DFT results

Q: What does r²SCAN give for orthorhombic ScAsO4 (Cmmm)?
A: The volume is 10.6 Å³ per atom.

Q: What does r²SCAN+rVV10 give for CuGa3As2Te2 (P-4m2)?
A: The volume is 24.6 Å³ per atom.

Task: estimate the HSE06 result for monoclinic SnBeAsP (Cc).
Answer: volume 20.9 Å³ per atom

In experiments on ZrFe2 (Fd-3m), the volume is 14.83 Å³/atom (diffraction).
Task: estimate the r²SCAN result for C15 ZrFe2 (Fd-3m).
Answer: volume 14.9 Å³ per atom

As measured, LaP (Fm-3m) has a volume of 27.34 Å³/atom (diffraction).
Task: estimate the r²SCAN result for hexagonal LaP (P6_3/mmc).
Answer: volume 28.1 Å³ per atom

Q: What does r²SCAN+rVV10 give for trigonal Mo2CeO8 (P-3m1)?
A: The volume is 15.0 Å³ per atom.

Q: What does PBEsol give for YZr2N3 (P-3m1)?
A: The volume is 12.5 Å³ per atom.

When VCu3S4 (P-43m) is measured, the volume is 19.59 Å³/atom (diffraction).
Q: What does r²SCAN give for sulvanite VCu3S4 (P-43m)?
A: The volume is 19.4 Å³ per atom.

Task: estimate the r²SCAN result for Cs4Te3S3 (P1).
Answer: volume 40.0 Å³ per atom

Q: What does r²SCAN+U give for tetragonal Li4Ge9O20 (I4_1/a)?
A: The volume is 11.2 Å³ per atom.

Q: What does r²SCAN+rVV10 give for tetragonal ZnCu3Po4 (I-42m)?
A: The volume is 28.0 Å³ per atom.

Q: What does r²SCAN give for tetragonal SnGa4Mg2 (I4/mmm)?
A: The volume is 20.1 Å³ per atom.